DFT results

crystal & symmetry & system & measured & method & volume per atom [Å3/atom] \\
\hline
Au$_{2}$Sc$_{3}$Si$_{4}$ & C2/m, monoclinic & - & - & DFT-PBEsol & 17.0 \\
Cu$_{2}$Ga$_{3}$Zn$_{3}$ & R32, rhombohedral & - & - & DFT (LDA) & 13.6 \\
Ni$_{2}$Si$_{2}$Zr & I4/mmm, tetragonal & - & volume 13.61 Å³/atom (diffraction) & HSE12 & 13.4 \\
Zr3Sn & P63/mmc & - & Zr3Sn (Pm-3n): volume 22.31 Å³/atom (diffraction) & DFT-PBEsol & 21.5 \\
MoPt$_{3}$ & Pmmn, orthorhombic & - & - & DFT-PBEsol & 15.0 \\
AgPSe & Pnma & +1.6% biaxial strain in the (001) plane & - & MACE-MPA-0 (machine-learned potential) & 23.5 \\
CGe$_{6}$Si$_{5}$ & P3m1, trigonal & +0.75% uniaxial strain along [0001] & - & SOGGA & 19.7 \\
Al$_{4}$GaN$_{5}$ & Imm2, orthorhombic & - & - & LAK & 10.7 \\